## SnC8Si (space group Cm)
GFN1-xTB (tight binding) results
remark: without LO-TO splitting
highest phonon wavenumber at q = 0 (without LO–TO splitting): 1170 1/cm

## InGaAlAs3 (space group P3m1)
SevenNet-0 (machine-learned potential) results
remark: without LO-TO splitting
highest phonon wavenumber at q = 0 (without LO–TO splitting): 288 1/cm

## Cu (space group Fm-3m)
rev-vdW-DF2 results
electronic density of states near the Fermi level (within about 0.2 eV): 0.298 states/eV per atom
Fermi-surface average of vF: 10.99 10⁵ m/s

## InSc₂YN₄ (space group No. 119), +2% biaxial strain parallel to (001)
DFT-PBE results
perpendicular strain ε⊥ along the (001) normal: -1.330 %

## NaMgBO3 (space group C2/c), +1% uniaxial strain along [100], other dimensions held
DFT-PBE results
remark: without LO-TO splitting
highest phonon wavenumber at q = 0 (without LO–TO splitting): 1208 1/cm

## Th₂SbN₂ (space group No. 139), -2% biaxial strain parallel to (001)
DFT-r2SCAN results
volume per atom: 22.3 A^3/atom
lab value: unstrained Th2SbN2 (I4/mmm): volume 22.25 Å³/atom (diffraction)

## TaLuO₄ (space group No. 13), -1.5% biaxial strain parallel to (001)
DFT-PBE results
average in-plane stress (tensile positive): -3.832 GPa

## La2TiO5 (space group Pnma), +2% biaxial strain in the (010) plane
DFT-r2SCAN results
longest Ti bond length in the first coordination shell: 2.010 Å
perpendicular strain ε⊥ along the (010) normal: -1.637 %

## Pb₅Sn₂Si (space group No. 160)
DFT-r2SCAN results
density: 7.247 g/cc
⟨dNN⟩: 2.828 Å
a-axis lattice constant: 4.703 Å
lattice parameter c: 46.71 Å
average of the 4 shortest interatomic distances from the Pb site: 2.931 Å

## CuPt-ordered AlGaAs2 (space group R3m)
DFT-PBE results
volume per atom: 23.6 A^3/atom

## InVO2Se2 (space group P-6m2)
PBE+D3(BJ) results
total magnetic moment per atom: 0.09 μB per atom

## Hg₅CdS₆ (space group No. 1)
SevenNet-0 (machine-learned potential) results
GH: 8.24 GPa
aggregate Young's modulus Y (VRH): 20.99 GPa
Poisson's ratio νH in the Hill approximation: 0.274
longitudinal sound velocity vl (polycrystalline): 1.959 km s⁻¹
polycrystalline transverse sound velocity: 1.093 km s⁻¹
elastic Debye temperature θD: 121.9 K

## Na2TaNbO6 (space group R3)
AM05 results
remark: doubtful
hole eff. mass (directional harmonic avg.): 4.739 m_0

## Al₉NbTaTi (space group No. 42)
DFT-PBE results
volume per atom: 16.0 A^3/atom

## orthorhombic FeS₂, -1% biaxial strain parallel to (001)
GW (G0W0 from PBE) results
computed Eg^dir: 1.079 eV

## CsNiI3 (space group P63/mmc)
DFT-PBE results
computed energy band gap: 0.72 eV
lab value: optical gap 1.47 eV (powder, diffuse reflectance)

## ordered Hg₀.₂₅Zn₀.₇₅S₀.₅Se₀.₅ (space group No. 25)
PBEsol+D3(BJ) results
remark: without LO-TO splitting
highest phonon wavenumber at q = 0 (without LO–TO splitting): 323 1/cm

## WSe₂, 2D form
PET-OMat-S (machine-learned potential) results
in-plane ⟨Y2D⟩: 105.5 N/m

## RuIrCuPt (space group P4mm)
SevenNet-l3i5 (machine-learned potential) results
elastic modulus C44: 72.95 GPa
Poisson's ratio νH in the Hill approximation: 0.340
longitudinal sound velocity vl (polycrystalline): 4.163 km s⁻¹
polycrystalline transverse sound velocity: 2.049 km s⁻¹
elastic Debye temperature θD: 283.0 K

## ordered Sn₀.₁₂₅Si₀.₈₇₅C (space group No. 8), uniaxial strain ∥ [001]: -1.5%
DFT-PBE results
longest Si bond length in the first coordination shell: 1.972 Å
average lateral strain: 0.240 %

## AlGa₅N₆ (space group No. 146), uniaxial strain ∥ [0001]: -1%
r²SCAN+D3(BJ) results
computed energy band gap: 2.90 eV

## AlZr (space group No. 123), uniaxial strain ∥ [001]: +1.6%
DFT-PBEsol results
volume per atom: 18.8 A^3/atom

## Ga₄N₃Sb (space group No. 156)
GFN1-xTB (tight binding) results
volume per atom: 15.9 A^3/atom

## wurtzite BeS (space group P63mc), at 10 GPa
DFT-PBE results
volume per atom: 13.3 A^3/atom

## La2MoO6 (space group I-42m)
DFT-PBEsol results
remark: doubtful
CBM effective mass: 2.01 m_0

## Ti₃N₂O₃ (space group No. 36), +2.4% biaxial strain parallel to (001)
DFT-PBE results
longest O bond length in the first coordination shell: 2.234 Å
perpendicular strain ε⊥ along the (001) normal: -1.696 %

## ordered Hg₀.₂₅Mg₀.₇₅S₀.₅Se₀.₅ (space group No. 156), -2% biaxial strain parallel to (11-20)
DFT-r2SCAN results
a-axis lattice constant: 4.117 Å
lattice parameter c: 13.23 Å
density: 4.152 g/cc
⟨dNN⟩: 2.483 Å
distance from mercury to the closest atom in its first coordination shell: 2.550 Å
longest Hg bond length in the first coordination shell: 2.653 Å

## GaLi (space group No. 227)
DFT-r2SCAN results
lowest optical-branch frequency at the BZ center (negative for an imaginary mode): 179.2 1/cm

## MgGe₂O₅ (space group No. 63)
SevenNet-0 (machine-learned potential) results
volume per atom: 11.0 A^3/atom

## tetragonal LaOCl (space group P4/nmm), +3% biaxial strain in the (001) plane, other dimensions held
DFT-PBEsol results
computed Eg^dir: 4.192 eV

## Co2NiCu2 (space group P3m1), -1.5% uniaxial strain along [0001]
PET-OMat-S (machine-learned potential) results
E_strain: 2.061 meV per atom
axial stress under uniaxial loading (tensile positive): -3.943 GPa

## alpha-Li₂O
HSE06@PBE results
computed energy band gap: 6.68 eV
lab value: band gap 8.0 eV